formula  symmetry  case  measured  functional  remark  V/N [Å^3/atom]
Sc2GaAl  Fm-3m  -  -  DFT-HSE06  -  18.9
MgYAu2Ga2  P-3m1  -  -  DFT-HSE06  -  19.4
ZnSe2C2O6F6  R-3  -  -  HSE06+D3(BJ)  -  14.3
wurtzite ZnO  P6_3mc  biaxial ε∥ = -1.5%, (10-10) plane  unstrained ZnO (P63mc): volume 11.80 Å³/atom (diffraction)  Tersoff (force field)  -  11.7
BaSiN2  I-42d  -  BaSiN2 (Cmce): volume 15.09 Å³/atom (150 K, diffraction)  PET-OMat-S (machine-learned potential)  -  14.8
AgCuSc2Se4  I-42m  under uniaxial strain of +1.5% in the [001] direction  -  PET-OMAD-S (machine-learned potential)  -  25.0
D022-TiGa3  -  -  volume 15.67 Å³/atom (diffraction)  DFT-r2SCAN  -  15.5
HgCd3S2Se2  R3m  -  -  PET-OMAD-S (machine-learned potential)  -  26.5
Ir4CuPd5  P2/m  -  -  DFT-r2SCAN  -  14.3
Au2S  Pn-3m  +0.8% uniaxial strain along [111]  unstrained Au2S (Pn-3m): volume 21.09 Å³/atom (diffraction)  CHGNet 0.3.0 (machine-learned potential)  -  25.9
Ga2NSb  Pmc2_1  P = 4 GPa  -  DFT (LDA)  -  17.6
Nb5MoC3N3  P3m1  -  -  DFT-r2SCAN  -  10.8
CrIr2  C2/m  -  -  DFT-PBEsol  -  13.2
LaIn2  Fd-3m  -  -  DFT-PBEsol  -  26.3
HfV2C2  R-3m  -  -  DFT-HSE06  -  11.4
NbPt4  I4/m  -  -  DFT-HSE06  -  15.5
Pb4SSe2Te  P-4m2  -  -  HISS+SOC  -  40.2
BeMgSn2Sb4  I-42m  -  -  DFT-HSE06  -  31.0
FeCoB2  Imm2  -  -  HISS  doubtful: a missing or small moment may come from starting with too little spin, or none  8.0
ScPOTeSe2  P1  -  -  DFT-PBEsol  -  25.1
Ba2MnTeO6  Fm-3m  -  volume 13.91 Å³/atom (diffraction)  DFT-r2SCAN  not the ground state  13.9
IrPdGe4  P4/mmm  -  -  MACE-MPA-0 (machine-learned potential)  -  18.1
3R-Ta2CS2  -  -  -  vdW-DF3-opt2  -  15.8
CaMg2P2  P-3m1  -  -  DFT (LDA)  -  20.5